Computed values

| Compound | Space group | Case | experiment | Theory | Remark | Result |
|---|---|---|---|---|---|---|
| antifluorite diiridium phosphide | - | - | - | PBE | - | lowest optical phonon at the zone centre (negative if imaginary) 175.8 cm⁻¹ |
| B2 HfRu | Pm-3m | - | a = 3.233 Å (diffraction) | PBEsol | - | lattice constant a 3.204 Å; density 14.12 g/cm³; mean distance to the nearest neighbour 2.774 Å |
| Ga₄PbSi | No. 160 | uniaxial [0001] strain of -2% | - | PET-OMat-S (machine-learned potential) | - | volume 22.3 Å³/atom |
| TiSiS₄ | No. 115 | - | - | LDA | - | bulk modulus 36 GPa |
| alpha-ferric fluoride | - | - | ordered moment = 4.45 μB (rhombohedral, for Fe, neutron diffraction) | LDA | not the ground state | largest spin moment on one atom 4.332 μB |
| Rb3K2Fe3O6 | I-42d | - | - | PBE+U | - | formation energy -1.58 eV/atom |
| ordered BaZr₀.₅Ti₀.₅O₃ | No. 123 | uniaxial [110] strain of +1% | - | LDA | - | calculated smallest direct gap 1.917 eV |
| ordered Zr₀.₅Ti₄.₅Ge₃ | No. 38 | (010)-plane biaxial strain: -0.8% | - | PBE | - | volume 16.4 Å³/atom |
| ordered Sc₀.₅In₀.₅N | No. 166 | (0001) biaxial strain, ε∥ = +2.4%, ε⊥ = 0 | - | PBEsol | doubtful | energy relative to the unstrained cell 19.57 meV/atom |
| AuVOSe | No. 25 | - | - | WC | - | density of states within about 0.2 eV of the Fermi level 0.591 states/eV per atom; mean Fermi velocity 3.171 10⁵ m/s; spin polarisation near the Fermi level 31.62 %; largest spin moment on one atom 0.718 μB |
| MnP-type NiSi | Pnma | -1% biaxial strain in the (001) plane | unstrained NiSi (Pnma): volume = 12.15 Å³/atom (diffraction) | SevenNet-l3i5 (machine-learned potential) | - | volume 12.1 Å³/atom |
| Ca₃LaSi₈ | No. 115 | - | - | PBE | - | calculated band gap 0.00 eV |
| Cr₄VN₅ | No. 166 | - | - | TPSS | doubtful | density of states within about 0.2 eV of the Fermi level 0.716 states/eV per atom; spin polarisation near the Fermi level 36.01 %; largest spin moment on one atom 2.436 μB |
| Ni6BSi2 | P-62m | -1% biaxial strain in the (0001) plane | - | PBE | - | density of states within about 0.2 eV of the Fermi level 0.443 states/eV per atom; energy relative to the unstrained cell 1.016 meV/atom; mean in-plane stress, positive in tension -1.572 GPa |
| NiAgAl3 | P3m1 | +3.6% biaxial strain in the (0001) plane | - | LDA | - | volume 15.8 Å³/atom |
| InTaCl₈ | No. 3 | (010)-plane biaxial strain: +1.5% | - | HSE06@PBE | - | calculated smallest direct gap 4.199 eV |
| RuFeCl₆ | - | isolated sheet | - | PBEsol | - | net magnetic moment 0.49 μB/atom |
| rhombohedral barium titanium oxide | - | - | volume = 12.84 Å³/atom (diffraction) | rigid-ion Morse (force field) | doubtful | volume 12.8 Å³/atom |
| PbSnO3 | Amm2 | - | - | PBE | - | lowest optical phonon at the zone centre (negative if imaginary) -54.81 cm⁻¹ |
| ScSn₂BiO₆ | No. 44 | - | - | MACE-MPA-0+D3(BJ) (machine-learned potential) | - | volume 15.3 Å³/atom |
| wurtzite aluminum monophosphide | - | uniaxial [11-20] strain of +2% | - | PBE | - | energy relative to the unstrained cell 3.092 meV/atom; uniaxial stress, positive in tension 2.392 GPa |
| Ca₂NiWO₆ | No. 225 | - | - | PBE | doubtful: it includes the strain energy of another functional's geometry | formation energy -2.28 eV/atom |
| TaNi3 | I4/mmm | on the lattice of TaPd3 | - | PBE | - | mean distance to the nearest neighbour 2.778 Å; mean distance from the Ni site to its 12 nearest neighbours 2.802 Å |
| KMgLaTeO₆ | No. 216 | - | - | PET-OMAD-S+D3(BJ) (machine-learned potential) | - | volume 12.5 Å³/atom |
| filled skutterudite LaRu₄As₁₂ | No. 204 | - | - | PET-OMAD-S (machine-learned potential) | - | shear modulus (Hill average) 77.42 GPa; Young's modulus (Hill average) 191.9 GPa; elastic constant C11 233.3 GPa; elastic constant C12 67.22 GPa; elastic constant C44 73.90 GPa; Poisson's ratio (Hill average) 0.239 |
| cubic double perovskite strontium chromium rhenium oxide | - | - | - | LDA (VWN) | doubtful | density of states within about 0.2 eV of the Fermi level 0.518 states/eV per atom |
| ordered Ba₀.₅Sr₀.₅Mg₂Bi₂ | No. 164 | uniaxial [1-100] strain of +2.4% | - | HSE06@PBE | - | calculated smallest direct gap 0.887 eV |
| Co2Pt2SiGe | P-6m2 | - | - | r2SCAN | doubtful: it includes the strain energy of another functional's geometry | formation energy -0.24 eV/atom |
| tetragonal CaTiO3 | I4/mcm | - | volume = 11.76 Å³/atom (298 K, diffraction) | PBEsol | - | volume 11.1 Å³/atom |
| Li₂Fe₃NbO₈ | No. 9 | - | - | PBE+U | - | lattice constant a 6.003 Å; lattice constant b 10.38 Å; lattice constant c 9.740 Å; β of the conventional cell 90.00 ° |
| Fe4Co | I4/mmm | - | - | revPBE | - | net magnetic moment 2.33 μB/atom |
| In2SeS | P-6m2 | - | - | PBE+D3(BJ) | - | formation energy -0.52 eV/atom |